Simulation summary

MgMoO4 (magnesium molybdate) (P2_1/c) / r2SCAN+rVV10 / volume 26.6 Å³/atom; vs measured: MgMoO4 (C2/m): volume 13.23 Å³/atom (293 K, diffraction)
orthorhombic copper germanium selenide / mBEEF / density of states within about 0.4 eV of the Fermi level 0.165 states/eV per atom
TiWPtAl5 intermetallic (Pmm2) / WC / density of states within about 0.2 eV of the Fermi level 0.556 states/eV per atom
zinc carbide (Zn2C3) (C2/m) / PBEsol / volume 11.4 Å³/atom
cadmium lead fluoride (CdPbF6) (R-3), on the lattice of MgPbF6 / HSE06 / theoretical band gap 4.53 eV
rock-salt radium selenide (Fm-3m) / PBEsol+SOC / volume 38.3 Å³/atom
C1 Hf1 N2 Nb3 (Imm2) / mTASK / theoretical band gap 0.00 eV
Mg2Ir2Al (Immm) / r2SCAN+SOC / density of states within about 0.2 eV of the Fermi level 0.457 states/eV per atom
MoPt intermetallic (P4/nmm) / HSEsol / theoretical band gap 0.00 eV
barium beryllium tin oxide (BaBeSnO4) (Cm) / HLE17 / mean electron mass 0.62 m_e
potassium lithium zirconium selenide (K2Li2ZrSe4) (C2/m) / HSE06 / theoretical band gap 1.70 eV
sodium indium niobium oxide (Na2InNbO4) (I-42m) / HSE06 (remark: doubtful: it relaxed to a cell whose proportions differ from the given one's by over 8%) / theoretical band gap 3.54 eV
In3AlS6 (Cm), +1.2% shear strain between [100] and [010] / PBEsol+D3(BJ) (remark: doubtful: the cells may differ in a second way, such as a distortion that only some of them made, so their differences needn't come from the stated change) / theoretical band gap 0.70 eV
Mg2 S3 Te1 Zn2 (R3m), +1.5% biaxial strain in the (0001) plane / BLYP / volume 25.6 Å³/atom
H1 Mg1 N1 Sr1 (R3m) / PBEsol (remark: without LO-TO splitting) / top optical phonon 764 cm-1
cesium lithium phosphide (CsLi2P) (Pmmn) / HSE06 / theoretical band gap 1.76 eV
platinum aluminum germanide (PtAlGe) (F-43m), on the lattice of PtAlSn / r2SCAN / lowest optical phonon at the zone centre (negative if imaginary) 121.5 cm⁻¹
Al5 N4 P1 (I-4m2) / PET-OMat-S (machine-learned potential) / bulk modulus 157 GPa
Al2BP3 (I-4m2) / PET-OMAD-S (machine-learned potential) / volume 17.2 Å³/atom
Ca4AsPF2 (Pmm2) / r2SCAN / mean distance from As to its 7 nearest neighbours 2.984 Å
CdZr2Al intermetallic (P4/mmm) / r2SCAN / bulk modulus 98 GPa
Hg1 Na2 Se4 Si1 (I-42m) / PBEsol / static permittivity 17.5
Cu2 S3 Si1 (Cmc2_1), +2% uniaxial strain along [100] / r2SCAN / volume 17.6 Å³/atom
Hg3 Se2 Te2 Zn1 (Cmm2) / PBEsol (remark: without LO-TO splitting) / top optical phonon 194 cm-1
IrPt7 intermetallic (Fm-3m) / HSE06 (remark: doubtful: it includes the strain energy of another functional's geometry) / energy of formation 0.04 eV/atom
Y2ZnIn (P4/mmm) / MACE-MPA-0 (machine-learned potential) (remark: without LO-TO splitting) / top optical phonon 137 cm-1
Zr2Ti2CN (Cmmm) / r2SCAN / volume 14.6 Å³/atom
magnesium cadmium selenide (MgCdSe2) (I4_1/amd) / LDA / energy of formation -0.90 eV/atom
TiIrCoAl (F-43m), at 16 GPa / r2SCAN+rVV10 / density of states within about 0.2 eV of the Fermi level 0.258 states/eV per atom / mean Fermi velocity 4.639 10⁵ m/s / spin polarisation near the Fermi level 99.99 % / largest spin moment on one atom 1.184 μB
CaPbSeO6 (P312) / GW (G0W0 from PBE) / theoretical band gap 3.04 eV
Ba1 Cu2 F2 S2 Sr1 (P4mm) / PBEsol+U / mean electron mass 0.40 m_e
tantalum tungsten boride (TaW2B6) (R-3m), -0.5% uniaxial strain along [11-20] / r2SCAN / lowest optical phonon at the zone centre (negative if imaginary) 97.41 cm⁻¹